Simulation summary

α-Al2O3 (R-3c); revTPSS; elastic stiffness coefficient c$_{33}$ 468 GPa; elastic stiffness coefficient c$_{44}$ 142 GPa; elastic stiffness coefficient c$_{66}$ 157 GPa; vs experiment: C33 = 501 GPa (trigonal), C44 = 147.4 GPa (single crystal, 300 K), C66 = 167.2 GPa (trigonal (rhombohedral), single crystal)
zinc-blende AlSb; BLYP; elastic stiffness coefficient c$_{33}$ 70.6 GPa; elastic stiffness coefficient c$_{44}$ 36.4 GPa; elastic stiffness coefficient c$_{66}$ 36.4 GPa; vs experiment: C44 = 41.55 GPa (sphalerite, 300 K, ultrasonic wave propagation)
rutile MgF$_2$; revPBE; elastic stiffness coefficient c$_{33}$ 175 GPa; elastic stiffness coefficient c$_{44}$ 47.7 GPa; elastic stiffness coefficient c$_{66}$ 77.3 GPa; vs experiment: C33 = 204.9 GPa (single crystal, 300 K), C44 = 55.2 GPa (single crystal, 298 K, ultrasonic pulse), C66 = 97.8 GPa (single crystal, 298 K, ultrasonic pulse)
diopside (MgCaSi$_2$O$_6$) (C2/c); BEEF-vdW; elastic stiffness coefficient c$_{33}$ 255 GPa; elastic stiffness coefficient c$_{44}$ 76.0 GPa; elastic stiffness coefficient c$_{66}$ 65.0 GPa
huntite-type GdFe$_3$B$_4$O$_{12}$; RPBE; elastic stiffness coefficient c$_{33}$ 175 GPa; elastic stiffness coefficient c$_{44}$ 37.2 GPa; elastic stiffness coefficient c$_{66}$ 57.7 GPa
IrNb (P4/mmm); HSEsol; elastic stiffness coefficient c$_{33}$ 540 GPa; elastic stiffness coefficient c$_{44}$ 146 GPa; elastic stiffness coefficient c$_{66}$ 51.3 GPa
rutile NiF$_2$; vdW-DF-cx; elastic stiffness coefficient c$_{33}$ 209 GPa; elastic stiffness coefficient c$_{44}$ 40.4 GPa; elastic stiffness coefficient c$_{66}$ 96.0 GPa; vs experiment: C33 = 220.8 GPa (300 K, ultrasonic pulse superposition), C44 = 46.5 GPa (300 K, ultrasonic pulse superposition), C66 = 99.4 GPa (300 K, ultrasonic pulse superposition)
Nb$_2$CAs MAX phase (P6$_3$/mmc); vdW-DF2; elastic stiffness coefficient c$_{33}$ 291 GPa; elastic stiffness coefficient c$_{44}$ 126 GPa; elastic stiffness coefficient c$_{66}$ 87.6 GPa